Computed values

lanthanum orthoantimonate (space group I4₁/a, no. 88), (001)-oriented surface, 11.6 Å thick film by optB88-vdW => theoretical smallest direct gap 2.917 eV
strontium iodide (space group R3̄m, no. 166), 2D slab, 3 ML by HSE06+D3 => theoretical smallest direct gap 5.163 eV
delafossite CuAlO2 (space group R-3m) by DFT-r2SCAN => theoretical smallest direct gap 2.858 eV
CdAlAsSe (space group R3m) by LAK => theoretical smallest direct gap 2.038 eV
In₃Al₂PSb₄ (space group R3m, no. 160), (112̄0)-oriented surface, 4.4 Å thick film by DFT-HSE06 => theoretical smallest direct gap 2.108 eV
H₃CdSI₃ (space group P1, no. 1), 2D slab, 2 ML by HSE06+D3 => theoretical smallest direct gap 3.083 eV
Sr₂PdO₄ (space group Pbam, no. 55), (010)-oriented surface, 14.6 Å thick film by HISS+SOC => theoretical smallest direct gap 3.078 eV
zinc selenide (space group R3m, no. 160) by HSEsol => theoretical smallest direct gap 2.319 eV [experimental value: ZnSe (F-43m): band gap = 2.58 eV (298 K, direct)]
Sr2CrN3 (space group P-1), (001) surface, 18.1 Å film by HISS => theoretical smallest direct gap 2.752 eV
alpha-Zr₂N₂S, (112̄0)-oriented surface, 5.4 Å thick film by DFT-HSE06 => theoretical smallest direct gap 1.718 eV
K₂TlPO₄ (space group Imm2, no. 44) by DFT-HSE06 => theoretical smallest direct gap 5.034 eV
SrAu₂SiSe₄ (space group I222, no. 23), (010)-oriented surface, 15.4 Å thick film by DFT-r2SCAN => theoretical smallest direct gap 1.574 eV
YWN₃ (space group C2/c, no. 15) by DFT-HSE06 => theoretical smallest direct gap 3.554 eV
CaF2 (space group Fm-3m), (311) surface, 4.9 Å film by HSEsol => theoretical smallest direct gap 7.098 eV [experimental value: bulk CaF2 (Fm-3m): smallest direct gap = 12.1 eV (far-UV reflectance)]
YCuS₂ (space group P2₁2₁2₁, no. 19), (001)-oriented surface, 12.4 Å thick film by DFT-PBEsol => theoretical smallest direct gap 1.037 eV
16H polytype of cadmium iodide (space group P6₃mc, no. 186), 2D slab, 2 ML by DFT (LDA) => theoretical smallest direct gap 2.491 eV [experimental value: CdI2 (4-layer polytype, P-3m1): smallest direct gap = 3.6 eV (film, 150 nm, 295 K, optical absorption)]